| compound | symmetry | functional | result | observed |
|---|---|---|---|---|
| BaZn₂As₂ | P3̄m1 | HSE06 | calculated Eg (direct) 1.04 eV; calculated Eg (with SOC) 0.86 eV | BaZn2As2 (tetragonal ThCr2Si2-type (beta), I4/mmm): band gap 0.23 eV (ceramic, four-probe dc conductivity) |
| AgTaCl₆ | R3̄ | HSE06 | calculated Eg (direct) 3.07 eV; calculated Eg (with SOC) 3.02 eV; calculated direct gap Eg,dir with spin-orbit coupling included 3.02 eV | - |
| MgI2 | R-3m | r²SCAN+rVV10 | calculated Eg (direct) 4.23 eV; calculated Eg (with SOC) 3.47 eV | - |
| RbEuZnS₃ | Cmcm | HSE06 | calculated Eg (direct) 1.34 eV | - |
| Hf₂N₂S | P3̄m1 | HSE06 | calculated Eg (direct) 2.99 eV; calculated Eg (with SOC) 1.76 eV; calculated direct gap Eg,dir with spin-orbit coupling included 3.00 eV | - |
| AgSc5Se8 | F-43m | HSE06 | calculated Eg (direct) 2.08 eV; calculated Eg (with SOC) 2.00 eV | - |
| Cs₂RhAgH₆ | P3̄m1 | HSE06 | calculated Eg (direct) 3.72 eV; calculated Eg (with SOC) 3.69 eV | - |
| TlNpH₂Cl₈ | P1̄ | HSE06 | calculated Eg (direct) 2.67 eV | - |